First-principles data

Formula & Symmetry & System & Theory & Remark & Result & experiment \\
\hline
Rb$_3$NiO$_3$ & P2$_1$/c & - & r2SCAN & - & largest spin moment on one atom 1.820 μB & - \\
Ba$_2$BiTaO$_6$ & I4/m & [001] axis strained uniaxially by +1.2% & r2SCAN & - & volume 16 Å³/atom & - \\
AuBiAsBr & R3m & [1-100] axis strained uniaxially by +0.8% & LDA & - & density of states within about 0.2 eV of the Fermi level 0.123 states/eV per atom & - \\
Ti$_2$CN & P4/mmm & biaxially strained by +3% in the (001) plane & PBEsol & - & density of states at the Fermi level 0.335 states/eV per atom; mean Fermi velocity 5.791 10⁵ m/s; energy relative to the unstrained cell 32.70 meV/atom; mean in-plane stress, positive in tension 16.92 GPa & - \\
gallium(III) phosphide (GaP) & - & - & PBE+D3(BJ) & - & volume 21 Å³/atom & volume 20.24 Å³/atom (diffraction) \\
Ti$_3$Bi & P6$_3$/mmc & (0001) in-plane biaxial strain of +2%, no out-of-plane cell relaxation & AM05 & - & density of states within about 0.2 eV of the Fermi level 1.665 states/eV per atom & - \\
Li$_4$AgBr$_5$ & I4/mmm & at a pressure of 2 GPa & PBE & - & lattice constant a 3.899 Å; lattice constant c 27.48 Å; density 4.255 g/cm³; mean distance to the nearest neighbour 2.676 Å; shortest distance from Br to its first shell of neighbours 2.647 Å; longest distance from Br to its first shell of neighbours 2.900 Å & - \\
MgCoO$_2$ & Pmmm & biaxially strained by +2% in the (100) plane & PET-OMat-S (machine-learned potential) & - & energy relative to the unstrained cell 7.413 meV/atom; mean in-plane stress, positive in tension 6.034 GPa & - \\
Pb$_2$SeTe & P4mm & [001] axis strained uniaxially by +0.5% & PBEsol & without LO-TO splitting & highest zone-center phonon 100 cm-1 & - \\
spinel tricobalt tetroxide & - & - & LDA & - & largest spin moment on one atom 2.072 μB & ordered moment 3.4 μB (spinel, for Co, neutron diffraction) \\
HfGeSi$_4$N$_8$ & F-43m & - & PBEsol & - & elastic constant C44 192.9 GPa; Poisson's ratio (Hill average) 0.271; longitudinal speed of sound in a polycrystal 8.697 km/s; transverse speed of sound in a polycrystal 4.873 km/s; elastic Debye temperature 765.7 K & - \\
NiAs-type NbS & P63/mmc & - & LDA & - & density of states within about 0.2 eV of the Fermi level 0.635 states/eV per atom; mean Fermi velocity 5.298 10⁵ m/s & - \\
LaScAl2O6 & P-3m1 & - & MACE-MPA-0 (machine-learned potential) & without LO-TO splitting & highest zone-center phonon 786 cm-1 & - \\
PdNiSi$_2$ & P2$_1$ & -2.25% [001] uniaxial strain, lateral dimensions fixed & PBEsol & doubtful & shortest distance from Si to its first shell of neighbours 2.387 Å & - \\
Hf$_4$S$_7$Se & P3m1 & - & SevenNet-l3i5+D3(BJ) (machine-learned potential) & - & shear modulus (Hill average) 24.89 GPa; Young's modulus (Hill average) 62.24 GPa; elastic constant C11 125.1 GPa; elastic constant C12 35.19 GPa; elastic constant C13 13.87 GPa; elastic constant C33 47.10 GPa & - \\
LaCeCu$_2$Sn$_2$ & P-3m1 & biaxially strained by +3% in the (11-20) plane & PBE & - & lattice constant a 4.668 Å; lattice constant c 8.275 Å; density 7.018 g/cm³; mean distance to the nearest neighbour 2.871 Å; shortest distance from La to its first shell of neighbours 3.404 Å; longest distance from La to its first shell of neighbours 3.555 Å & - \\
Co$_2$NCl & P3m1 & - & PBEsol & - & density of states within about 0.2 eV of the Fermi level 0.958 states/eV per atom; mean Fermi velocity 1.462 10⁵ m/s; spin polarisation near the Fermi level -38.29 %; largest spin moment on one atom 1.620 μB & - \\
vanadium(III) oxide chloride (VOCl) & Pmmn & biaxially strained by +1.5% in the (001) plane & r2SCAN+D3(BJ) & without LO-TO splitting & highest zone-center phonon 550 cm-1 & - \\
ZrSe2 & - & sheet & HSEsol & - & calculated smallest direct gap 1.825 eV & - \\
TiSnTe$_4$ & P2/m & at a pressure of 4 GPa & LDA & - & volume 26 Å³/atom & - \\
Mg$_3$NH$_3$ & Pm-3m & - & PET-OMat-S (machine-learned potential) & - & shear modulus (Hill average) 66.32 GPa; Young's modulus (Hill average) 156.0 GPa; elastic constant C11 162.5 GPa; elastic constant C12 39.25 GPa; elastic constant C44 69.64 GPa & - \\
ilmenite-type magnesium metagermanate & R-3 & - & PET-MAD-S 1.6 (machine-learned potential) & - & volume 10 Å³/atom & volume 9.67 Å³/atom (diffraction) \\
LaLuAl$_2$O$_6$ & P-3m1 & - & r2SCAN & - & calculated smallest direct gap 4.215 eV & - \\
BeHgZn2Te4 & C2 & +2.4% biaxial strain in the (001) plane & GLLB-SC & - & electron effective mass 0.10 m_e & - \\